DFT results

Calculations on monoclinic GaInO₃ in #12 with SevenNet-l3i5 (machine-learned potential) yield a volume per atom of 12 Å^3/atom. Experimentally, GaInO3 (P63/mmc) has a volume of 11.42 Å³/atom (diffraction).

Calculations on hexagonal Ge₅C in #189 with GGA-PBE yield a volume per atom of 19 Å^3/atom.

With GGA-PBE, we obtain for orthorhombic Ni₂Co₃Si₁₀ in #71 a volume per atom of 13 Å^3/atom.

With DFT-LDA, we obtain for Ag4CuAl5 in P-6m2 a volume per atom of 15 Å^3/atom.

Calculations on monoclinic Ti₂SiGe in #12 (+2% biaxial strain in the (001) plane) with PET-MAD-S 1.6 (machine-learned potential) yield a volume per atom of 16 Å^3/atom.

Calculations on monoclinic Ti₂ZrHfO₈ in #3 with PET-OMat-S (machine-learned potential) yield a volume per atom of 13 Å^3/atom.

Calculations on trigonal ZnMgO₂ in #156 with PBE+D3(BJ) yield a volume per atom of 12 Å^3/atom.

Calculations on tetragonal InSc₂Y₂N₅ in #139 (-1.6% biaxial strain in the (001) plane) with GGA-PBEsol yield a volume per atom of 13 Å^3/atom.

With PET-OMat-S (machine-learned potential), we obtain for tetragonal Al₂Ru in #139 a volume per atom of 14 Å^3/atom.

Calculations on orthorhombic HfSiO₄ in #65 with DFT-LDA yield a volume per atom of 10 Å^3/atom. Experiment gives HfSiO4 (I41/amd) a volume of 10.73 Å³/atom (diffraction).

Calculations on orthorhombic Ti₃NbO₈ in #21 (+0.5% biaxial strain in the (001) plane) with GGA-PBE yield a volume per atom of 12 Å^3/atom.

With PET-OMat-S (machine-learned potential), we obtain for orthorhombic NiPdFe₂ in #25 a volume per atom of 13 Å^3/atom.

With GGA-PBEsol, we obtain for tetragonal CuO in #136 a volume per atom of 12 Å^3/atom. Experimentally, CuO (C2/c) has a volume of 10.13 Å³/atom (diffraction).

Calculations on BaTaO3 in Pm-3m with r2SCAN+rVV10 yield a volume per atom of 14 Å^3/atom.

Calculations on rhombohedral AlGa₂InSb₄ in #160 (+1.5% biaxial strain in the (0001) plane) with PET-MAD-S 1.6 (machine-learned potential) yield a volume per atom of 31 Å^3/atom.

With MACE-MPA-0 (machine-learned potential), we obtain for YSc3AlN5 in Imm2 (+2.4% biaxial strain in the (010) plane) a volume per atom of 12 Å^3/atom.